formula & space group & case & theory & remark & result & experiment \\
\hline
LaY₃O₆ (010) & Cm & 7.3 Å film & DFT-PBEsol & - & surface energy per unit area 1.21 J/m² & - \\
Ge₃Sn & P-3m1 & substitutional Mn on the Sn site (Mn_Sn), 1 in 8 & DFT (LDA) & doubtful: the moment doesn't fit the electron count, so bands are partly filled on this k-mesh & total spin moment m_s of the cell 4.068 μ_B; largest on-site spin moment 3.979 μ_B & - \\
MoSeTe & P6₃mc & nanosheet, 1 layer & PET-OMat-S (machine-learned potential) & doubtful: it includes the strain energy of another functional's geometry & formation energy from the elements -0.46 eV/atom & - \\
Zr₃SnS₈ & P-3m1 & nanosheet, 3 layers & WC & doubtful & WF 6.49 eV & - \\
diamond cubic silicon & - & - & DFT (LDA) & - & cell volume per atom 19.9 Å^3/atom & volume 20.02 Å³/atom (298 K, diffraction) \\
Heusler Ni₂MnIn & - & - & DFT-PBE & - & net magnetization 1.06 Bohr magnetons per atom & saturation moment per atom 1.11 μB (L2_1) \\
ZrTiO4 & P21 & - & DFT-r2SCAN & - & cell volume per atom 10.7 Å^3/atom & - \\
Mg4Zn2S3Te3 & Cm & - & DFT-PBEsol & - & cell volume per atom 26.1 Å^3/atom & - \\
AlIn₂GaTe₃Se & Immm & - & DFT-r2SCAN & - & Al–neighbour distance averaged over the 6 closest atoms 2.951 Å & - \\
fergusonite yttrium niobate & - & neutral Y monovacancy (V_Y), 24-atom cell & DFT-r2SCAN & - & average outward relaxation of the first-neighbor shell around the defect 0.160 Å; largest host-atom relaxation distance 0.321 Å & - \\
GeSi₂N₄ & P2₁/m & neutral Si monovacancy (V_Si) (site 2 of 2), 28-atom cell & DFT-PBE & doubtful & total spin moment m_s of the cell 4 μ_B; largest on-site spin moment 0.657 μ_B & - \\
SnGe3Se8 & P-4 & Bi substituting for Ge (site 1 of 2), 1 in 6 & PET-OMat-S (machine-learned potential) & - & energy of substitution 0.92 eV & - \\